With HSE06@PBE, we obtain for orthorhombic AlB2N3 (Cmcm, no. 63) (at 4 gigapascals) a calculated band gap of 4.09 eV.

With PBE, we obtain for rhombohedral AlGa5As6 (R3, no. 146) a hole eff. mass (directional harmonic avg.) of 0.082 m_0, a modulus of rigidity (Hill average) of 39.89 GPa, a Young's modulus (Voigt–Reuss–Hill average) of 98.51 GPa, an elastic stiffness c11 of 120.3 GPa and an elastic stiffness c12 of 39.03 GPa.

With PBE, we obtain for HfGeSi2O8 (Pm) (-1.5% biaxial strain in the (010) plane) a calculated direct band gap of 1.964 eV.

Calculations on orthorhombic Pb2GeSn (Pmm2, no. 25) with PET-MAD-S 1.6 (machine-learned potential) yield a bulk modulus B of 41 GPa.

With LDA, we obtain for rhombohedral BiSb3S3Te3 (R3m, no. 160) (remark: doubtful: the gap is so narrow that the bands may be inverted) a me* of 0.25 m_0.

Calculations on rhombohedral Cu4Pt (R-3m, no. 166) with EAM (force field) yield a bulk modulus B of 138 GPa.

With r2SCAN+rVV10, we obtain for GaB2As2P (Amm2) (remark: doubtful: a label or description may not fit the structure that was computed) an average distance from the As site to its first coordination shell of 1.962 angstrom.

Calculations on orthorhombic W3V (Cmmm, no. 65) (under biaxial strain of +1% in the (001) plane, other dimensions fixed) with PET-MAD-S 1.6 (machine-learned potential) yield an E(ε) − E(0) of 4.834 meV atom⁻¹ and a mean in-plane stress (negative in compression) of 4.963 GPa.

Experiment gives unstrained CeO2 (Fm-3m) a static permittivity of 21.2 (293 K, at 0.5 to 1.5 MHz). With PBEsol, we obtain for ceria (CeO2) (under biaxial strain of +1% in the (001) plane, other dimensions fixed) (remark: doubtful: the differences between the cells may be largely numerical noise or rounding) a static dielectric constant κ of 30.5.

Calculations on a two-dimensional (2D) nanosheet of BiAgCl4 (+2% uniaxial strain along the shortest lattice vector) with LDA yield a me* of 0.51 m_0.

With PBEsol, we obtain for a two-dimensional (2D) nanosheet of CuBr (same cell size and shape as CuI) a VBM depth below vacuum of 5.25 eV.

With PBE+U, we obtain for hexagonal TlGe3VO9 (P-6c2, no. 188) a ΔEf of -2.02 eV/atom.

Calculations on RuNiGeSi (Pm) (-3% biaxial strain in the (001) plane) with PBE yield a density of states within about 0.2 eV of the Fermi energy of 0.330 states/eV per atom, an E(ε) − E(0) of 24.57 meV atom⁻¹ and a mean in-plane stress (negative in compression) of -9.663 GPa.

With PBEsol, we obtain for rhombohedral GeSi9 (R3m, no. 160) a calculated direct band gap of 1.351 eV.

With PBE, we obtain for CuAu-ordered InGaSb2 (P-4m2) a ΔEf of -0.15 eV/atom.

With r2SCAN, we obtain for cubic Al2Rh (Fm-3m, no. 225) a ΔEf of -0.73 eV/atom.

With PBEsol, we obtain for orthorhombic Pb3Si5 (Amm2, no. 38) a ΔEf of 0.39 eV/atom.

Calculations on orthorhombic Hg5S2Se2Te (Imm2, no. 44) with Stillinger-Weber (force field) yield a modulus of rigidity (Hill average) of 19.06 GPa, a Young's modulus (Voigt–Reuss–Hill average) of 51.25 GPa, a Poisson's ratio (Voigt–Reuss–Hill average) of 0.344, a polycrystalline longitudinal sound velocity of 3.156 km s⁻¹, an aggregate shear-wave velocity VS of 1.537 km s⁻¹ and an elastic Debye temperature θD of 169.6 K.

With LDA, we obtain for rhombohedral Sn2ZnMgO6 (R3, no. 146) a bulk modulus B of 172 GPa.

With SevenNet-l3i5 (machine-learned potential), we obtain for monoclinic AsB3O6 (C2, no. 5) a lowest zone-center optical phonon frequency (negative if imaginary) of 99.80 cm⁻¹.

Calculations on monoclinic Al2Ga2GeO8 (C2/m, no. 12) (uniaxially strained by +1.2% along [001]) with MACE-MPA-0+D3(BJ) (machine-learned potential) yield an E(ε) − E(0) of 1.063 meV atom⁻¹ and an applied uniaxial stress (σ > 0 for tension) of 2.663 GPa.

Calculations on trigonal ReSnS2Se2 (P3m1, no. 156) with PBE+D3(BJ) yield a density of 6.977 g/cm3, an avg. NN distance rNN of 2.545 angstrom, an a-axis lattice constant of 3.488 angstrom, a lattice parameter c of 11.90 angstrom and a mean bond length between the Sn site and its 6 nearest neighbours of 2.642 angstrom.

Calculations on a two-dimensional (2D) nanosheet of TaMoS2Te2 with PBEsol yield a density of states within about 0.2 eV of the Fermi energy of 0.569 states/eV per atom.

Calculations on Ba4MgZnAs4 (I222) with PET-OMat-S (machine-learned potential) yield a ΔEf of -0.98 eV/atom.

Calculations on a two-dimensional (2D) nanosheet of TaS2 (both in-plane lattice constants changed by -1.6%) with PBEsol yield an avg. NN distance rNN of 2.446 angstrom, a separation of the outermost nuclei along the surface normal of 3.147 angstrom, a shortest Ta–neighbor distance in the first coordination shell of 2.446 angstrom and a d_max from Ta to its first coordination shell of 2.446 angstrom.

Experiment gives unstrained Zn2SrGe2 (I4/mmm) a band gap of 0 eV (metallic, no gap). With PBE, we obtain for tetragonal Zn2SrGe2 (I4/mmm, no. 139) ((001) in-plane biaxial strain of +1%) a calculated band gap of 0.00 eV.

With rev-vdW-DF2, we obtain for AlBP2 (C2/m) (at 8 GPa) a density of states within about 0.2 eV of the Fermi energy of 0.229 states/eV per atom.

Calculations on trigonal Zn2HgCdS4 (P3m1, no. 156) ((10-10) in-plane biaxial strain of +1%) with Stillinger-Weber (force field) yield a lowest zone-center optical phonon frequency (negative if imaginary) of 39.06 cm⁻¹.

Calculations on In3GaP2As2 (Cm) (-1.6% biaxial strain in the (010) plane) with HSE06 yield a calculated direct band gap of 0.828 eV.

As measured, CuI (zincblende, F-43m) at ambient pressure has a band gap of 3.12 eV (direct, T up to about 10 K). With PBE+D3, we obtain for gamma-CuI (F-43m, no. 216) (at 2 gigapascals) a calculated band gap of 1.72 eV.

Calculations on monoclinic Al3P2As (Cc, no. 9) with GFN1-xTB (tight binding) yield a V/N of 21.4 Å³ per atom.

Calculations on a sheet of SnZnTe2 with LAK (remark: doubtful) yield a VBM depth below vacuum of 5.96 eV.